Ba₂LaRh (space group P4/nmm)
functional: r2SCAN+SOC
remark: doubtful: it includes the strain energy of another functional's geometry
heat of formation: -0.35 eV per atom

ReSeTe (space group P1̄), ultrathin sheet, 1 layer
functional: rVV10
ionisation energy: 4.96 eV

ZrGe₃O₈ (space group P2)
functional: HSE06 hybrid DFT
density ρ: 6.130 g/cc
average distance from each atom to its closest neighbor: 1.868 Å
lattice parameter along the a axis: 4.544 Å
b-axis lattice constant: 5.341 Å
c-axis length: 4.887 Å
β (conventional cell): 93.19 degrees

BaCa₂Zn₁₁ (space group Immm)
functional: SevenNet-0 (machine-learned potential)
Debye temperature derived from elastic moduli: 150.9 K

Mn₂FeB₂(101) surface (space group P4/mbm), 5.1 Å film
functional: r2SCAN meta-GGA
density of electronic states g(E) within roughly 0.2 eV on either side of the Fermi level: 0.588 states/eV per atom
degree of spin polarisation around EF: 0.17 %
largest local spin magnetic moment μ_spin: 3.537 Bohr magnetons

1T-titanium disulfide, lithium atom occupying a titanium lattice site, 1 in 9
functional: rVV10
density of electronic states g(E) within roughly 0.4 eV on either side of the Fermi level: 0.363 states/eV per atom

Au₇Zn₂Ga₂ (space group Imm2)
functional: HSE06 hybrid DFT
computed band gap: 0.00 eV

Au₈CuIn₂(001) surface (space group Immm), 5.9 Å film
functional: PET-MAD-S 1.6 (machine-learned potential)
surface formation energy: 0.85 J m⁻²

HfNiAuAl (space group P3̄m1)
functional: HSE06 hybrid DFT
density of electronic states g(E) within roughly 0.2 eV on either side of the Fermi level: 0.353 states/eV per atom

SrO₃ (space group Aea2)
functional: mBEEF
hole eff. mass (directional harmonic avg.): 2.298 m₀

Zr4CuSe4S4 (space group F-43m)
functional: r2SCAN meta-GGA
atomic volume: 22.6 A^3/atom

ordered Sc₀.₅In₀.₅N (space group R3m), silicon atom occupying a nitrogen lattice site (site 1 of 8), 1 in 24
functional: r2SCAN meta-GGA
remark: doubtful: the moment doesn't fit the electron count, so bands are partly filled on this k-mesh
computed ε(lowest unoccupied) − ε(highest occupied): 0.000 eV

ordered Zr₀.₇₅Ti₀.₂₅Se₀.₂₅Te₁.₇₅ (space group P3m1), neutral titanium-on-tellurium antisite (site 2 of 7), 36-atom cell, from the pure elements
functional: r2SCAN+D3(BJ)
defect formation energy: 3.83 eV

Zr3RhNiAuZn3 (space group P3), neutral Au-on-Zn antisite, 27-atom cell, from the pure elements
functional: MACE-MPA-0 (machine-learned potential)
defect formation energy: -0.04 eV

Ca₂LaZn₂Ga₂(112̄0) surface (space group R3̄m), 11.1 Å film
functional: HSE06 hybrid DFT
computed band gap: 0.00 eV

BaZn3Ga (space group I4mm)
functional: r2SCAN+D3(BJ)-ATM+SOC
density of electronic states g(E) within roughly 0.2 eV on either side of the Fermi level: 0.525 states/eV per atom

AgCuTl₂Cl₆(100) surface (space group I4/mmm), 6.9 Å film
functional: r2SCAN meta-GGA
electron affinity (EA): 6.22 eV

TaNbO₅ (space group Pm), neutral oxygen vacancy defect (next to 2 Nb), 28-atom cell, from the pure elements
functional: revTPSS
remark: doubtful: it includes the strain energy of another functional's geometry
defect formation energy: 4.75 eV

Hf₂ZrCo₄Si₄ (space group Immm)
functional: r2SCAN meta-GGA
density ρ: 8.767 g/cc
average distance from each atom to its closest neighbor: 2.425 Å
lattice parameter along the a axis: 3.739 Å
b-axis lattice constant: 6.421 Å
c-axis length: 12.57 Å
average distance between Hf and its 6 nearest neighbours: 2.734 Å

RuCu₃Al₈ (space group C222), neutral aluminum vacancy defect (next to 11 Al and 4 Cu), 36-atom cell
functional: r2SCAN meta-GGA
mean outward relaxation of the nearest neighbours around the defect: -0.007 Å
maximum host-atom displacement Δr_max: 0.124 Å

Y₄BiP₃S₄ (space group I4̄2m)
functional: r2SCAN meta-GGA
density ρ: 5.215 g/cc
average distance from each atom to its closest neighbor: 2.752 Å
lattice parameter along the a axis: 5.417 Å
c-axis length: 17.05 Å
average distance between Bi and its 4 nearest neighbours: 2.709 Å
average distance between P and its 4 nearest neighbours: 2.709 Å

cubic Laves phase TaCo₂
functional: DFT (PBEsol)
density of electronic states g(E) within roughly 0.4 eV on either side of the Fermi level: 1.397 states/eV per atom
degree of spin polarisation around EF: -10.33 %
largest local spin magnetic moment μ_spin: 0.302 Bohr magnetons

Pd₅AuIn₆(001) surface (space group P2/m), 20.9 Å film
functional: HSEsol
work function φ: 4.65 eV

Mg₂CuNiGe₂(010) surface (space group Ibam), 12.3 Å film
functional: r2SCAN+rVV10
density of electronic states g(E) within roughly 0.2 eV on either side of the Fermi level: 0.540 states/eV per atom

Rh₂Sb(100) surface (space group Pnma), 11.4 Å film
functional: N12
density of electronic states g(E) within roughly 0.4 eV on either side of the Fermi level: 0.878 states/eV per atom

BaCdOS, (112̄0) thin film, about 8 Å thick (on the ordered crystal's own axes), with Ca for the outermost Ba
functional: HISS+SOC
computed Eg^dir: 3.817 eV

ZrGeO₄ (zirconium germanate) (space group C2/c), bismuth atom occupying a germanium lattice site, 1 in 4
functional: r2SCAN meta-GGA
lattice parameter along the a axis: 7.100 Å
b-axis lattice constant: 10.64 Å
c-axis length: 5.019 Å
average distance from the dopant site to its 4 nearest neighbors: 2.097 Å
relative variation of the volume per atom: 5.612 %

Cd4HgZnTe6 (space group Cm), neutral H interstitial, 36-atom cell
functional: r2SCAN meta-GGA
computed largest energy gap near the Fermi level: 0.755 eV
computed ε(lowest unoccupied) − ε(highest occupied): 0.000 eV

Rb₂PtH₆ (space group Fm3̄m)
functional: r2SCAN meta-GGA
lattice parameter along the a axis: 8.496 Å

MnSe (space group P63mc)
functional: r2SCAN meta-GGA
remark: not the ground state; doubtful: two programs disagree under PBEsol
heat of formation: -0.89 eV per atom
expt.: MnSe (Fm-3m): formation enthalpy -160 kJ/mol (powder, vapour decomposition)

β-GaS (space group P63/mmc), Ru substituting for S, 1 in 16
functional: HSE06 hybrid DFT
remark: doubtful: the run may have ended in a false, metastable or unconverged electronic or spin state
computed largest energy gap near the Fermi level: 0.433 eV
computed ε(lowest unoccupied) − ε(highest occupied): 0.000 eV
expt.: undoped GaS (P63/mmc): band gap 2.5 eV

CoNi₄Cu(101) surface (space group P4/mmm), 9.6 Å film
functional: r2SCAN meta-GGA
magnetic moment: 0.77 μB/atom